Simulation summary

DFT-PBE run on Mg₂FeIr₅B₂ (No. 127) finished: cell volume per atom = 13 Å3/atom
DFT-PBEsol run on InGaAlSb₃ (No. 25) finished: E_form = -0.1 eV/atom
PET-OMat-S (machine-learned potential) run on ScInN2 (R-3m) finished: C44 = 74.33 GPa
DFT (r2SCAN) run on WAl₅ (No. 182) finished: cell volume per atom = 15 Å3/atom
rigid-ion Morse (force field) run on MgZn₃O₄ (No. 6), +1.5% shear strain between [100] and [001] finished: E_strain = 0.345 meV per atom, shear stress component = 0.631 GPa
DFT-PBEsol run on WNbO4 (Cmmm) finished: cell volume per atom = 11 Å3/atom
AM05 run on ScInGaN3 (P3m1), -2.4% biaxial strain in the (10-10) plane (remark: doubtful) finished: hole effective mass m_h* harmonically averaged over directions = 0.665 m_e
hybrid DFT (HSE06) run on TiPbPBr, two-dimensional structure, on the lattice of ZrPbPBr (remark: doubtful: this k-mesh is coarse for a metal) finished: WF = 4.3 eV
GFN1-xTB (tight binding) run on zinc-blende aluminium phosphide, +2.4% uniaxial strain along [110] finished: cell volume per atom = 22 Å3/atom
DFT-PBEsol run on Ge₃Si₇ (No. 44), +0.8% biaxial strain in the (001) plane finished: cell volume per atom = 21 Å3/atom
DFT-PBEsol run on Sn₃GeO₈ (No. 12), +3% biaxial strain in the (001) plane, other dimensions held finished: calculated VBM–CBM gap = 0.2 eV
SevenNet-l3i5 (machine-learned potential) run on γ′-tetracobalt nitride, on the lattice of Mn4N finished: polycrystalline longitudinal sound velocity = 5.702 km s⁻¹, S-wave velocity of the polycrystalline material = 2.385 km s⁻¹, Debye temperature from elastic wave velocities = 367.0 K
PET-OMAD-S (machine-learned potential) run on K₂Ge₂Cl₃Br₃ (No. 115) (remark: without LO-TO splitting) finished: highest optical phonon frequency at Γ = 206 cm-1
PBE+D3(BJ) run on copper (Cu) (No. 225) finished: cell volume per atom = 11 Å3/atom; vs measured: volume 11.60 Å³/atom (diffraction)
PET-OMat-S (machine-learned potential) run on zinc tin diarsenide (ZnSnAs₂) (No. 115), on the lattice of ZnSnP2 finished: lowest zone-center optical phonon frequency (negative if imaginary) = 34.11 cm-1
DFT-PBE run on Sn2SSe, sheet finished: E_vac − E_CBM = 3.2 eV
DFT-PBEsol run on NiCoB2 (P21/m) finished: cell volume per atom = 8 Å3/atom
PBE+D3(BJ) run on BiSb₃Te₆ (No. 8), -1% biaxial strain in the (001) plane finished: cell volume per atom = 31 Å3/atom
optB86b-vdW run on RuFeAl2 (P4/mmm) finished: electronic DOS in a window of about ±0.2 eV centered on the Fermi energy = 0.959 states/eV per atom, average Fermi velocity = 3.431 10⁵ m/s, spin polarisation in the vicinity of the Fermi level = -47.90 %
DFT (LDA) run on copper diphosphide (CuP₂) (No. 14), +0.8% uniaxial strain along [010] finished: calculated VBM–CBM gap = 0.8 eV; vs measured: unstrained CuP2 (P21/c): band gap 1.55 eV (optical absorption edge at room temperature)
WC run on cubic monostrontium ruthenate finished: Fermi-level density of states = 0.554 states/eV per atom, spin polarisation in the vicinity of the Fermi level = 7.41 %, largest single-site spin moment (m_max) = 0.862 μ_B; vs measured: SrRuO3 (perovskite, Pnma): ordered moment 1.4 μB (for Ru, neutron diffraction)
DFT (LDA) run on lanthanum cobalt manganese oxide (La₂CoMnO₆) (No. 225) finished: bulk elastic modulus = 229 GPa
PET-OMat-S (machine-learned potential) run on La2TiScO6 (P4/mmm) (remark: without LO-TO splitting) finished: highest optical phonon frequency at Γ = 707 cm-1
PET-OMat-S (machine-learned potential) run on n = 2 Ruddlesden–Popper Sr₃Ti₂O₇, -0.8% uniaxial strain along [110] finished: cell volume per atom = 13 Å3/atom; vs measured: unstrained Sr3Ti2O7 (I4/mmm): volume 12.92 Å³/atom (diffraction)
PET-OMAD-S (machine-learned potential) run on AgInCuSn (No. 6) finished: E_form = 0.1 eV/atom
DFT-PBEsol run on Mn₂Rh₃Ni₃ (No. 115) finished: net magnetization = 0.8 μB per atom
DFT-PBEsol run on InGa5N6 (Cm), +4.5% biaxial strain in the (001) plane finished: a-axis length = 12.49 Å, b lattice parameter = 3.379 Å, lattice parameter c = 7.468 Å, crystal density = 6.001 g/cm^3, mean NN distance = 1.983 Å, distance from nitrogen to the closest atom in its first coordination shell = 1.962 Å
DFT (r2SCAN) run on α-titanium, -0.8% biaxial strain in the (0001) plane finished: electronic DOS in a window of about ±0.2 eV centered on the Fermi energy = 0.895 states/eV per atom, average Fermi velocity = 3.145 10⁵ m/s, E_strain = 1.616 meV per atom, average in-plane stress (σ_xx + σ_yy)/2 (tensile > 0) = -1.833 GPa
HSE06@PBE run on SiCO₄ (No. 3), +4.5% biaxial strain in the (001) plane finished: calculated minimum direct energy gap = 8.089 eV
DFT-PBE run on NaCrMoS₄ (No. 10) (remark: doubtful) finished: electronic DOS in a window of about ±0.2 eV centered on the Fermi energy = 0.313 states/eV per atom, spin polarisation in the vicinity of the Fermi level = -48.04 %, largest single-site spin moment (m_max) = 2.349 μ_B
hybrid DFT (HSE06) run on beta-gallium(II) selenide finished: calculated VBM–CBM gap = 1.7 eV; vs measured: band gap 2.0 eV
DFT (LDA) run on HgZn₃S₂Se₂ (No. 8), +1.5% uniaxial strain along [100] finished: calculated VBM–CBM gap = 0.2 eV